zinc oxide(10-10), 5.7 Å thick; LDA; ionization potential (IP): 6.3 eV [lab value: ionisation energy = 8 eV ((10-10) face)]